Simulation summary

formula & symmetry & case & method & remark & result & experiment \\
\hline
Co3Zn2Ge2 & R-3m & - & r²SCAN & the magnetic order is undecided & maximum atomic magnetic moment μ$_{max}$ 0.48 Bohr magnetons; μ_0M_s 0.07 T; absolute spin polarisation at the Fermi level 16 %; energy of the lowest non-ferromagnetic order relative to the ferromagnetic state -2 meV per magnetic atom & - \\
orthorhombic lanthanum zirconate & Cmc2$_{1}$, No. 36 & - & HSE06 & - & theoretical minimum direct band gap 5.34 eV & - \\
triclinic TiV$_{5}$(122) surface & P-1, No. 2 & - & PBEsol & - & surface energy γ 2.56 J m-2 & - \\
GaTiN2 & P4/mmm & - & r²SCAN & - & modulus of rigidity (G) 143 GPa; Young's modulus (Y) 359 GPa & - \\
orthorhombic HfZr$_{2}$Ni & Cmcm, No. 63 & - & r²SCAN & - & modulus of rigidity (G) 39 GPa; Young's modulus (Y) 104 GPa & - \\
trigonal Bi$_{4}$As$_{2}$Se$_{3}$ & P-3m1, No. 164 & - & optB86b-vdW & - & ρ 8.05 g/cm3; signed distance to the hull of all other phases (positive above) 25 meV per atom & - \\
tetragonal LiHf$_{2}$H$_{6}$ & I4/mmm, No. 139 & - & r²SCAN & - & ρ 8.03 g/cm3; signed distance to the hull of all other phases (positive above) -3 meV per atom; cohesive energy per atom 3.65 eV/atom; electronic DOS g(E$_{F}$) 0.10 per eV per atom & - \\
tetragonal LiAlGeS$_{4}$(110) surface & I-4, No. 82 & - & r²SCAN & - & surface energy γ 0.63 J m-2 & - \\
triclinic AgZn$_{3}$GaS$_{5}$ & P1, No. 1 & - & HSE06 & - & theoretical E$_{gap}$ 2.91 eV & - \\
TiSe5 & Cmcm & temperature: 300 & scattering in proportion to the density of states in r²SCAN with spin-orbit coupling & - & thermopower of the undoped material at 300 K with DOS-proportional scattering 85 μV K⁻¹ & - \\
monoclinic K$_{2}$TiS$_{3}$ & C2/c, No. 15 & - & r²SCAN & - & modulus of rigidity (G) 12 GPa; Young's modulus (Y) 32 GPa & - \\
monoclinic manganese(II) arsenate(10-4) surface & P2$_{1}$/c, No. 14 & - & r²SCAN+U & - & surface energy γ 0.52 J m-2 & - \\
Rh & Fm-3m & - & r²SCAN & - & modulus of rigidity (G) 163 GPa; Young's modulus (Y) 411 GPa & shear modulus = 149 GPa, Young's modulus = 378.54 GPa \\
Ca6Si6O17(OH)2 & P-1 & - & HSE06 & - & theoretical minimum direct band gap 6.25 eV & - \\
monoclinic Na$_{3}$BiO$_{4}$ & P2/c, No. 13 & - & HSE06 & - & theoretical minimum direct band gap 2.72 eV & band gap = 2.61 eV (monoclinic, powder) \\
orthorhombic W$_{2}$Si & Fddd, No. 70 & - & r²SCAN & - & modulus of rigidity (G) 162 GPa; Young's modulus (Y) 413 GPa & - \\
cubic zinc hexafluorostannate & Fm-3m, No. 225 & - & r²SCAN & - & mean atomic volume 15.7 Å3/atom & ZnSnF6 (R-3): volume = 13.55 Å³/atom (diffraction) \\
monoclinic yttrium pentaborate & P2$_{1}$/c, No. 14 & - & HSE06 & - & theoretical minimum direct band gap 7.43 eV & - \\
Pr2Pd3P4 & C222 & - & r²SCAN & - & formation energy -1.09 eV/atom & - \\
Ga2O3 & Cc & - & G0W0 from r²SCAN & - & lowest direct r2SCAN+G0W0 bandgap 4.90 eV; smallest vertical gap minus band gap by single-shot GW on r2SCAN orbitals 0.00 eV & Ga2O3 (β, C2/m): smallest direct gap = 4.9 eV (ARPES) \\
AgFe2InTe4 & I-42m & (111) surface & r²SCAN+rVV10 & - & surface energy γ 0.45 J m-2 & - \\
AgCuZnGeTe4 & I-4 & (213) surface & r²SCAN+rVV10 & - & surface energy γ 0.49 J m-2 & - \\
cadmium thiogallate (CdGa$_{2}$S$_{4}$) & - & - & HSE06, with r²SCAN's spin-orbit correction & - & theoretical absorber band gap in the cell 3.34 eV & band gap = 3.44 eV (defect chalcopyrite, 298 K) \\
tetragonal MnGe$_{2}$ & I4/mcm, No. 140 & - & r²SCAN & - & ρ 7.28 g/cm3; signed distance to the hull of all other phases (positive above) 172 meV per atom; cohesive energy per atom 3.59 eV/atom; electronic DOS g(E$_{F}$) 0.46 per eV per atom & - \\